Q: What does HSE06 give for AlBNP (space group #26) (+3% biaxial strain in the (001) plane)?
A: The calculated band gap Eg is 1.14 eV.

Task: estimate the rVV10 result for Th3Te3H3IBr2 (space group #8) (on the lattice of Th3Se3H3IBr2) (remark: without LO-TO splitting).
Answer: highest Γ-point phonon frequency 1068 cm⁻¹

Q: What does MS-PBEl give for Zr4PtCu (space group #97)?
A: The formation energy is -0.50 eV per atom.

Task: estimate the LDA result for InAlP2 (space group P3m1) (-0.75% uniaxial strain along [0001]).
Answer: energy relative to the unstrained structure 0.572 meV per atom and σ (uniaxial, tension positive) -1.065 GPa

Q: What does LDA give for InGa3P4 (space group Pmm2)?
A: The volume is 21.1 Å³ per atom.

Task: estimate the MACE-MPA-0 (machine-learned potential) result for Zr3CuZn2 (space group #123).
Answer: GH 39.71 GPa, Hill-averaged Young's modulus 105.5 GPa, elastic tensor component C11 127.0 GPa, elastic tensor component C12 90.99 GPa, elastic tensor component C13 90.81 GPa and elastic tensor component C33 125.2 GPa

Q: What does r2SCAN give for V3Cu4 (space group #191)?
A: The calculated band gap Eg is 0.00 eV.

Task: estimate the AM05 result for Ti3Ir2Pt (space group #123).
Answer: N(E) within ~0.2 eV of EF 1.001 states/eV per atom

Task: estimate the SG4 result for BiTeO (space group #139).
Answer: N(E) within ~0.2 eV of EF 0.137 states/eV per atom

Task: estimate the PBE0 result for Pb4MgS4Se (space group R-3m).
Answer: calculated band gap Eg 1.28 eV

Q: What does r2SCAN give for Al (space group #225) (-2.4% uniaxial strain along [111]) (remark: doubtful: the k-mesh, or the interpolation on it, may be too coarse)?
A: The volume is 15.7 Å³ per atom.
Experimentally, unstrained Al (Fm-3m) has a volume of 16.41 Å³/atom (diffraction).

Task: estimate the PBEsol result for GaAl3As3Bi (space group #160).
Answer: elastic tensor component C33 119.4 GPa, elastic tensor component C44 30.20 GPa, isotropic Poisson ratio (VRH) 0.268, longitudinal sound speed in the polycrystalline material 4.695 km s⁻¹, S-wave velocity of the polycrystalline material 2.642 km s⁻¹ and elastic Debye temperature θD 299.9 K

Task: estimate the r2SCAN result for SrCaAuAg (space group F-43m).
Answer: formation energy -0.51 eV per atom

Task: estimate the PBEsol result for MgCu2HfTe4 (space group #121).
Answer: lowest optical phonon frequency at Γ (imaginary shown as negative) 38.38 cm⁻¹

Q: What does MACE-MPA-0 (machine-learned potential) give for BaLaAu2Sn2 (space group P-3m1)?
A: The GH is 21.32 GPa, the Hill-averaged Young's modulus is 54.46 GPa, the elastic tensor component C11 is 100.3 GPa, the elastic tensor component C12 is 35.75 GPa, the elastic tensor component C13 is 32.40 GPa and the elastic tensor component C33 is 33.26 GPa.

Task: estimate the r2SCAN result for Ga3P2As (space group #119) (-3% biaxial strain in the (001) plane) (remark: without LO-TO splitting).
Answer: highest Γ-point phonon frequency 390 cm⁻¹

Task: estimate the HSE06 result for CdPt (space group P4/mmm).
Answer: N(E) within ~0.4 eV of EF 0.205 states/eV per atom and Γ-point frequency of the computational cell's topmost phonon branch 167.5 cm⁻¹

Task: estimate the PBEsol result for Ti2InN (space group #166) (remark: doubtful: two programs disagree under PBEsol).
Answer: ⟨ρλ⟩ (orientational average) 14.69 10⁻¹⁶ Ω m² and product of resistivity and electron mean free path in the ab plane 14.52 10⁻¹⁶ Ω m²

Q: What does SevenNet-0 (machine-learned potential) give for Nb3Al5 (space group #65) (remark: doubtful: it relaxed to a cell whose proportions differ from the given one's by over 8%)?
A: The B0 is 145 GPa.

Task: estimate the rVV10 result for h-BN.
Answer: calculated band gap Eg 4.15 eV
In experiments on it, the band gap is 6.4 eV (hexagonal, approximate).

Task: estimate the r2SCAN result for Ni2CuIn (space group #119).
Answer: bulk resistivity at room temperature 7.2 uOhm cm

Task: estimate the mBEEF result for PtBiTe (space group Pmn21).
Answer: N(E) within ~0.2 eV of EF 0.498 states/eV per atom

Task: estimate the sX-LDA result for Al2NP (space group Cm) (-2% uniaxial strain along [100]).
Answer: calculated band gap Eg 0.55 eV

Task: estimate the PBEsol result for Ca5Pd (space group P-62m).
Answer: lowest optical phonon frequency at Γ (imaginary shown as negative) -41.04 cm⁻¹

Task: estimate the r²SCAN+rVV10 result for Sn2PtS6 (space group #12).
Answer: formation energy -0.59 eV per atom

Q: What does PBEsol+SOC give for MnFe5 (space group #216) (at 5 GPa)?
A: The net magnetic moment μ is 2.35 μB/atom.

Q: What does HSE06 give for stannite Cu2CdGeSe4 (-3.6% biaxial strain in the (001) plane)?
A: The calculated band gap Eg is 1.00 eV.
Experimentally, unstrained Cu2CdGeSe4 (α, stannite type, I-42m) has a band gap of 1.29 eV.

Task: estimate the PBEsol result for TiRuAl6 (space group #123).
Answer: elastic tensor component C33 192.6 GPa, elastic tensor component C44 97.94 GPa, isotropic Poisson ratio (VRH) 0.257, longitudinal sound speed in the polycrystalline material 7.262 km s⁻¹, S-wave velocity of the polycrystalline material 4.153 km s⁻¹ and elastic Debye temperature θD 559.8 K

Q: What does PBE0-1/3 give for Al2CO (space group P-4m2)?
A: The calculated band gap Eg is 3.26 eV.

Task: estimate the PET-MAD-S 1.6 (machine-learned potential) result for MgZn2AsClI2 (space group #6).
Answer: volume 29.9 Å³ per atom

Task: estimate the HSE06 result for Ga3B2As4Sb (space group #8).
Answer: formation energy -0.09 eV per atom

Q: What does LDA give for Ca2Pd (space group I4/mmm)?
A: The formation energy is -0.50 eV per atom.